MACE-MPA-0 (machine-learned potential) gives BaSrRuTiO6 (P4/nmm) a volume of 12.9 Å³/atom.
LDA (VWN) gives a sheet of SnVS4 a density of states within about 0.2 eV of the Fermi level of 0.516 states/eV per atom, a spin polarisation near the Fermi level of 13.46 % and a largest spin moment on one atom of 0.344 μB.
PBE+D3(BJ) predicts that SnF2Br2 (Cmmm, #65) (same cell size and shape as TiF2Br2) has a mean electron mass of 0.37 m_e.
rev-vdW-DF2 gives a sheet of WV2MoO10 (+0.5% in-plane biaxial strain) an electron affinity of 5.69 eV.
DFT (PBEsol) gives TiPtSiGe (Pmn21) a density of states within about 0.2 eV of the Fermi level of 0.415 states/eV per atom.
DFT (PBEsol) gives InCuO (C2/c, #15) (pressurized to 2.5 GPa) a volume of 16.9 Å³/atom.
DFT-LDA gives rock-salt RbBr (-3% [001] uniaxial strain) a hole mass (harmonic mean over directions) of 1.204 m_e.
HSE06@PBE gives Ge2SSe (Amm2, #38) a calculated smallest direct gap of 1.218 eV. Experimentally, Ge2SSe (alloy, Pnma) has a smallest direct gap of 1.38 eV (polarised absorption and photoreflectance).
LAK predicts that Li5TaSe5 (C2/m) has a calculated smallest direct gap of 0.995 eV.
DFT (PBE) gives Nb a density of states within about 0.2 eV of the Fermi level of 1.548 states/eV per atom and a mean Fermi velocity of 5.509 10⁵ m/s.
DFT (PBEsol) predicts that MgZnO2 (Cm) (-1% biaxial strain in the (010) plane) has a lattice constant a of 16.69 Å, a lattice constant b of 3.302 Å, a lattice constant c of 5.108 Å, a density of 4.306 g/cm³, a mean distance to the nearest neighbour of 1.964 Å and a shortest distance from O to its first shell of neighbours of 1.956 Å.
RPBE predicts that hcp Fe (+3.38% [1-100]/[11-20] shear strain) has a calculated band gap of 0.00 eV. As measured, unstrained Fe (Im-3m) has a band gap of 0 eV (a metal, no gap).
PBE+D4 gives LaInGa (P-6m2, #187) (+1.5% biaxial strain parallel to (10-10), zero out-of-plane strain) a density of states within about 0.2 eV of the Fermi level of 0.559 states/eV per atom and a mean Fermi velocity of 4.938 10⁵ m/s.
DFT (PBEsol) gives TeO2 (P212121, #19) an energy relative to the P41212 structure of 8.90 meV/atom.
SevenNet-0 (machine-learned potential) predicts that ZrTi2GeO8 (P-1, #2) has a volume of 11.1 Å³/atom.
DFT (PBEsol) predicts that Cd5HgS3Se3 (Cm, #8) has a lattice constant a of 15.59 Å, a lattice constant b of 4.226 Å, a lattice constant c of 10.05 Å, a density of 5.699 g/cm³, a mean distance to the nearest neighbour of 2.558 Å and a β of the conventional cell of 105.4 °.